Calculated properties

(001) ReSTe surface [F-43m, cubic], film 10.2 angstroms in thickness / BLYP / calculated bandgap energy: 0.00 eV
HfZrO4 [I41/a] / RPBE / ΔH_mix relative to ZrO2 (P42/nmc) and HfO2 (P42/nmc): 0.033 meV atom⁻¹
NiCu5, thin film exposing the (010) face, ≈11 Å thick, Cu → Fe substitution at the outermost Cu sites / optB88-vdW / magnetic moment: 1.02 μ_B/atom
ordered InP0.5Sb0.5 [R3m, rhombohedral] / GGA-PBEsol / density of states within about 0.4 eV of the Fermi energy: 0.081 states/eV per atom
(11-20) BAlNP surface [R3m, rhombohedral], film 7.9 angstroms in thickness / WC (remark: doubtful: it includes the strain energy of another functional's geometry) / γ_surf: 1.62 J/m^2
(11-20) NbSiC2 surface [P3m1, trigonal], film 4.8 angstroms in thickness / GGA-PBE / mean nearest-neighbour (NN) spacing: 1.892 Å / vertical distance between the film's topmost and bottommost nuclei: 3.346 Å / shortest nearest-neighbor distance: 1.814 Å
ordered In0.75Ga0.25Se [Pm, monoclinic], 2D form, layer number N = 1 / r²SCAN+D3(BJ) (remark: doubtful) / conduction band minimum below the vacuum level: 4.26 eV
(010) WMoO5 surface [Amm2, orthorhombic], film 9.3 angstroms in thickness / r2SCAN meta-GGA / density of states within about 0.2 eV of the Fermi energy: 0.301 states/eV per atom
Cu2InGaTe4 [I-4, tetragonal], neutral In interstitial, 32 atoms/cell / optB88-vdW / calculated HOMO-LUMO gap: 0.000 eV
(100) alpha-cristobalite SiO2 surface, film 7.5 angstroms in thickness / r²SCAN+rVV10 / conduction band minimum below the vacuum level: 1.78 eV; vs experiment: SiO2 (amorphous): electron affinity = 0.9 eV (298 K)
Cs2Li2Br3Cl [P4mm, tetragonal] / GGA-PBEsol / directional harmonic mean hole mass ⟨1/m_h*⟩⁻¹: 0.816 m₀ / ΔH_mix relative to CsLiBr2 (P4/nmm) and CsLiCl2 (P4/nmm): 7.545 meV atom⁻¹
(110) B2 RuSi surface, film 6.1 angstroms in thickness / DFT-LDA / density of states within about 0.2 eV of the Fermi energy: 0.532 states/eV per atom
(110) RuNiAl2 surface [P4/mmm, tetragonal], film 8.4 angstroms in thickness / vdW-DF-cx / density of states within about 0.2 eV of the Fermi energy: 0.539 states/eV per atom
AgTlSe [Pnma, orthorhombic] / PET-MAD-S 1.6 (machine-learned potential) / average volume per atom: 25.0 Å³/atom; vs experiment: volume = 25.11 Å³/atom (diffraction)
InAlAsSb [R3m, rhombohedral], neutral vacant Al site, pure-element reservoirs, 28-atom supercell / GGA-PBE (remark: doubtful: it includes the strain energy of another functional's geometry) / energy of formation: 0.69 eV
(010) Sc2InY2N5 surface [Immm, orthorhombic], film 4.7 angstroms in thickness / GGA-PBEsol / calculated bandgap energy: 1.02 eV
VNbO4 [Pmma, orthorhombic] / HSE03 / max. atomic spin moment m_s: 1.713 Bohr magnetons
(010) SnPbSTe surface [Cm, monoclinic], film 4.4 angstroms in thickness / r2SCAN meta-GGA / conduction band minimum below the vacuum level: 3.39 eV
SnSi3 [Cmcm] / DFT-LDA / calculated width of the largest electronic gap close to E_F: 0.261 eV / calculated HOMO-LUMO gap: 0.261 eV
(100) MnP-type PdSi surface [Pnma, orthorhombic], film 13.9 angstroms in thickness / GGA-PBEsol / density of states within about 0.2 eV of the Fermi energy: 0.376 states/eV per atom
Cu2O [Pn-3m], (111) surface, 12.5 Å film / r²SCAN+rVV10 / conduction band minimum below the vacuum level: 4.31 eV; vs experiment: Cu2O (cuprite, Pn-3m): electron affinity = 3.1 eV (300 K, approximate value)
Pt4Pd [C2/m, monoclinic] / GGA-PBEsol / density of states within about 0.2 eV of the Fermi energy: 1.818 states/eV per atom
Ta2O5 [Cmmm, orthorhombic], substitutional N on the O site (site 3 of 3), 20% N substitution / GGA-PBEsol (remark: doubtful) / total spin magnetic moment of the cell: 0.143 Bohr magnetons / max. atomic spin moment m_s: 0.074 Bohr magnetons
ordered In0.25Ga0.75P [R3m, rhombohedral], substitutional As on the P site (site 1 of 4), sublattice concentration 1/16 / GGA-PBEsol / unit-cell parameter a: 3.928 Å / c-axis lattice parameter: 38.65 Å / mean dopant-site bond length (CN = 4): 2.501 Å / change in average atomic volume: 0.695 %